rhombohedral TlGe3SbTe5 in R3m, (11-20) facet by r²SCAN+rVV10 (remark: a learned potential puts a cut that couldn't be used 0.15 J/m² lower) => E_vac − E_CBM (semilocal DFT) 4.14 eV, ionization energy (IE) calculated with a semilocal XC functional 4.58 eV
wurtsalt ZnZrN2 in P3m1, (11-20) surface by r²SCAN+rVV10 (remark: a learned potential puts a cut that couldn't be used 0.16 J/m² lower) => E_vac − E_CBM (semilocal DFT) 1.86 eV, ionization energy (IE) calculated with a semilocal XC functional 4.33 eV
Cd(NO3)(OH)·H2O in Pbca, (010) surface by r²SCAN+rVV10 => E_vac − E_CBM (semilocal DFT) 3.82 eV, ionization energy (IE) calculated with a semilocal XC functional 7.66 eV
orthorhombic Y2ZrO5 in Pnma, (001) facet by r²SCAN => E_vac − E_CBM (semilocal DFT) 2.89 eV, ionization energy (IE) calculated with a semilocal XC functional 6.59 eV
SbSe2 in C2/m, (001) surface by r²SCAN+rVV10 => E_vac − E_CBM (semilocal DFT) 4.05 eV, ionization energy (IE) calculated with a semilocal XC functional 4.73 eV
orthorhombic CuCdVO4 in Cmcm, (010) facet by r²SCAN+rVV10 => E_vac − E_CBM (semilocal DFT) 4.44 eV, ionization energy (IE) calculated with a semilocal XC functional 5.62 eV
rhombohedral Mg2P2Se6 in R-3, (0001) facet by r²SCAN+rVV10 => E_vac − E_CBM (semilocal DFT) 3.90 eV, ionization energy (IE) calculated with a semilocal XC functional 6.27 eV
tetragonal AgBSe2 in I-42d, (110) facet by r²SCAN+rVV10 => E_vac − E_CBM (semilocal DFT) 3.34 eV, ionization energy (IE) calculated with a semilocal XC functional 5.39 eV
MgInBr3 in Pnma, (001) surface by r²SCAN => E_vac − E_CBM (semilocal DFT) 3.57 eV, ionization energy (IE) calculated with a semilocal XC functional 5.85 eV
rhombohedral ScIn3S6 in R3, (11-20) facet by r²SCAN+rVV10 (remark: about 0.6 eV less on a face of like energy; a learned potential puts a cut that couldn't be used 0.32 J/m² lower) => E_vac − E_CBM (semilocal DFT) 5.08 eV, ionization energy (IE) calculated with a semilocal XC functional 6.97 eV
monoclinic ScV3O9 in C2/c, (10-1) facet by r²SCAN+rVV10 (remark: a learned potential puts a cut that couldn't be used 0.11 J/m² lower) => E_vac − E_CBM (semilocal DFT) 6.50 eV, ionization energy (IE) calculated with a semilocal XC functional 9.47 eV
tetragonal perovskite strontium tin oxide, (001) facet by r²SCAN+rVV10 (remark: from the mean of two faces 1.5 eV apart; about 1.7 eV more on a face of like energy; the crystal distorts in a learned potential) => E_vac − E_CBM (semilocal DFT) 2.63 eV, ionization energy (IE) calculated with a semilocal XC functional 5.26 eV; vs measured: SrSnO3 (Pnma): ionisation energy 8.024 eV (film, 11 nm, in situ UPS)
orthorhombic magnesium germanium nitride in Pna2_1, (010) facet by r²SCAN+rVV10 => E_vac − E_CBM (semilocal DFT) 2.62 eV, ionization energy (IE) calculated with a semilocal XC functional 5.96 eV
CuHg2AlSe4 in I-4, (102) surface by r²SCAN+rVV10 => E_vac − E_CBM (semilocal DFT) 5.16 eV, ionization energy (IE) calculated with a semilocal XC functional 5.30 eV
cubic magnesium thioindate in Fd-3m, (100) facet by r²SCAN+rVV10 => E_vac − E_CBM (semilocal DFT) 4.41 eV, ionization energy (IE) calculated with a semilocal XC functional 6.58 eV
triclinic Cu2InAlSe2S2 in P1, (100) facet by r²SCAN => E_vac − E_CBM (semilocal DFT) 4.37 eV, ionization energy (IE) calculated with a semilocal XC functional 5.30 eV
triclinic SrCaTbBiO6 in P-1, (001) facet by r²SCAN+rVV10 (remark: from the mean of two faces 0.9 eV apart; about 1.0 eV more on a face of like energy; 4f levels left out) => E_vac − E_CBM (semilocal DFT) 2.80 eV, ionization energy (IE) calculated with a semilocal XC functional 5.49 eV
rhombohedral SbSiTe3 in R-3, (0001) facet by r²SCAN+rVV10 => E_vac − E_CBM (semilocal DFT) 3.73 eV, ionization energy (IE) calculated with a semilocal XC functional 4.27 eV
rhombohedral In2SnBr6 in R3, (11-20) facet by r²SCAN+rVV10 => E_vac − E_CBM (semilocal DFT) 4.13 eV, ionization energy (IE) calculated with a semilocal XC functional 6.55 eV
cubic Bi12TiO20 in I23, (110) facet by r²SCAN+rVV10 (remark: about 0.3 eV less on a face of like energy) => E_vac − E_CBM (semilocal DFT) 2.87 eV, ionization energy (IE) calculated with a semilocal XC functional 5.62 eV
monoclinic cadmium pyrovanadate in C2/m, (110) facet by r²SCAN => E_vac − E_CBM (semilocal DFT) 4.49 eV, ionization energy (IE) calculated with a semilocal XC functional 7.34 eV
monoclinic calcium metagermanate in C2/c, (10-1) facet by r²SCAN => E_vac − E_CBM (semilocal DFT) 3.80 eV, ionization energy (IE) calculated with a semilocal XC functional 7.78 eV
triclinic Li2FeW2O8 in P-1, (012) facet by r²SCAN+rVV10 (remark: about 0.7 eV less on a face of like energy) => E_vac − E_CBM (semilocal DFT) 4.03 eV, ionization energy (IE) calculated with a semilocal XC functional 4.71 eV
monoclinic Ca2Si5N8 in Cc, (110) facet by r²SCAN => E_vac − E_CBM (semilocal DFT) 1.67 eV, ionization energy (IE) calculated with a semilocal XC functional 5.47 eV
CaInBr3 in Cmcm, (010) surface by r²SCAN+rVV10 => E_vac − E_CBM (semilocal DFT) 2.54 eV, ionization energy (IE) calculated with a semilocal XC functional 5.82 eV
rhombohedral BiSb3S6 in R3m, (0001) facet by r²SCAN+rVV10 => E_vac − E_CBM (semilocal DFT) 5.26 eV, ionization energy (IE) calculated with a semilocal XC functional 5.88 eV
monoclinic Cd3Te2S in Cc, (010) facet by r²SCAN+rVV10 => E_vac − E_CBM (semilocal DFT) 4.54 eV, ionization energy (IE) calculated with a semilocal XC functional 5.65 eV
trigonal Bi2Sn2S5 in P-3m1, (0001) facet by r²SCAN+rVV10 => E_vac − E_CBM (semilocal DFT) 5.19 eV, ionization energy (IE) calculated with a semilocal XC functional 5.70 eV
rhombohedral Bi2SnTe4 in R-3m, (0001) facet by r²SCAN+rVV10 => E_vac − E_CBM (semilocal DFT) 4.38 eV, ionization energy (IE) calculated with a semilocal XC functional 4.92 eV
tetragonal spinel lithium zinc niobate in P4_322, (100) facet by r²SCAN+rVV10 => E_vac − E_CBM (semilocal DFT) 3.05 eV, ionization energy (IE) calculated with a semilocal XC functional 6.47 eV
tetragonal Cd4BeTe5 in I-4, (132) facet by r²SCAN+rVV10 => E_vac − E_CBM (semilocal DFT) 3.94 eV, ionization energy (IE) calculated with a semilocal XC functional 5.52 eV
scheelite-type PbWO4 in I41/a, (001) surface by r²SCAN+rVV10 (remark: about 1.3 eV less on a face of like energy) => E_vac − E_CBM (semilocal DFT) 3.81 eV, ionization energy (IE) calculated with a semilocal XC functional 7.35 eV